{"formula": "HfTa2NbN4", "sg": "P3m1", "case": "(11-20) surface, 7.5 Å film", "xc": "r2SCAN meta-GGA", "work function [eV]": 4.1}
{"formula": "BaInIrZn", "sg": "R3m, No. 160", "case": "Ba_i^{×} defect, 32 atoms per supercell", "xc": "vdW-DF3-opt2", "electronic DOS in a window of about ±0.4 eV centered on the Fermi energy [states/eV per atom]": 0.600}
{"formula": "CrIr5", "sg": "P-62m, No. 189", "xc": "PBEsol+SOC", "electronic DOS in a window of about ±0.2 eV centered on the Fermi energy [states/eV per atom]": 0.853}
{"formula": "magnesium monosulfide (MgS)", "sg": "I-43m, No. 217", "xc": "HSE06 hybrid DFT", "Voigt–Reuss–Hill shear modulus [GPa]": 11.40, "E_VRH [GPa]": 31.50, "elastic modulus C11 [GPa]": 49.57, "elastic modulus C12 [GPa]": 41.63, "elastic modulus C44 [GPa]": 22.30, "Poisson's ratio (Voigt–Reuss–Hill average)": 0.381}
{"formula": "Ag3Co2CuSn2", "sg": "R-3m, No. 166", "case": "Va_Sn^{×} defect, 32-atom supercell, elemental reference states", "xc": "vdW-DF-C09", "remark": "doubtful: it includes the strain energy of another functional's geometry", "energy of formation [eV]": 2.6}
{"formula": "Cu8P(100)", "sg": "I4/mmm, No. 139", "case": "7.6 Å thin film", "xc": "DFT-LDA", "calculated band gap [eV]": 0.0}
{"formula": "AsGa2In3Sb4(010)", "sg": "Cm, No. 8", "case": "8.9 Å thin film", "xc": "r2SCAN meta-GGA", "EA [eV]": 3.9}
{"formula": "Ir2Rh", "sg": "I41/amd", "case": "(001) surface, 17.2 Å film", "xc": "DFT-LDA", "remark": "doubtful: it includes the strain energy of another functional's geometry", "γ_surf [J/m²]": 3.2}
{"formula": "Zn4SSeTe2", "sg": "Pmm2", "case": "neutral S vacancy, 32-atom cell, from the pure elements", "xc": "GGA-PBEsol", "energy of formation [eV]": 3.6}
{"formula": "CsRb3Na2As2", "sg": "P3m1", "xc": "MACE-MPA-0 (machine-learned potential)", "bulk elastic modulus [GPa]": 11}
{"formula": "CrW8", "sg": "I4/mmm, No. 139", "xc": "PET-OMat-S (machine-learned potential)", "formation energy [eV/atom]": 0.0}
{"formula": "In3Mg2Y(100)", "sg": "Cmmm, No. 65", "case": "6.8 Å thin film", "xc": "HSE06 hybrid DFT", "remark": "doubtful", "electronic DOS in a window of about ±0.2 eV centered on the Fermi energy [states/eV per atom]": 0.473}
{"formula": "La2NiAl4Ge2", "sg": "I4/mmm", "case": "Y substituting for La, 1 in 8", "xc": "WC", "electronic DOS in a window of about ±0.4 eV centered on the Fermi energy [states/eV per atom]": 0.430}
{"formula": "Hg5SeTe4", "sg": "I-4", "case": "(100) surface, 15.3 Å film", "xc": "DFT-LDA", "remark": "doubtful: it includes the strain energy of another functional's geometry", "γ_surf [J/m²]": 0.4}
{"formula": "Ba5InSi2", "sg": "I4/mcm", "xc": "r2SCAN meta-GGA", "cell length a [Å]": 8.617, "c [Å]": 17.45}
{"formula": "Mn4N3Zn", "sg": "P6_3/mmc, No. 194", "xc": "PBEsol+DMFT", "largest paramagnetic-state d-shell local moment at long times [μB]": 4.245, "maximum equal-time d-shell moment [μB]": 4.345}
{"formula": "AuZr3(110)", "sg": "P4/mmm, No. 123", "case": "11.3 Å thin film", "xc": "HSE06 hybrid DFT", "calculated band gap [eV]": 0.0, "measured": "bulk AuZr3 (Pm-3n): band gap = 0 eV (a metal, no gap)"}
{"formula": "Cu5Pd4Rh", "sg": "P4/mmm, No. 123", "xc": "r²SCAN+rVV10", "electronic DOS in a window of about ±0.4 eV centered on the Fermi energy [states/eV per atom]": 0.888, "spin polarization near the Fermi level [%]": -21.87, "maximum local spin moment [μB]": 0.969}
{"formula": "Co4IrRu2Ti", "sg": "C2/m, No. 12", "case": "Rh_Co defect (site 1 of 3), 1 out of 16", "xc": "MACE-MPA-0 (machine-learned potential)", "substitutional energy [eV]": -0.3}
{"formula": "NbO4V(001)", "sg": "I4_1/a, No. 88", "case": "7.6 Å thin film", "xc": "r2SCAN meta-GGA", "EA [eV]": 4.7}
{"formula": "I2Na4O(100)", "sg": "I4/mmm, No. 139", "case": "9.3 Å thin film", "xc": "r2SCAN meta-GGA", "ionization energy [eV]": 4.6}
{"formula": "Cu8Ir", "sg": "I4/mmm, No. 139", "xc": "r2SCAN meta-GGA", "electronic DOS in a window of about ±0.4 eV centered on the Fermi energy [states/eV per atom]": 0.471}
{"formula": "Mg5Pd", "sg": "P31m, No. 157", "case": "Pt_Pd defect, 1 out of 12", "xc": "DFT-LDA", "remark": "doubtful: it includes the strain energy of another functional's geometry", "substitutional energy [eV]": -0.5}
{"formula": "Co3IrNi(11-20)", "sg": "R3m, No. 160", "case": "6.4 Å thin film", "xc": "DFT-LDA", "magnetization M [Bohr magnetons per atom]": 1.2}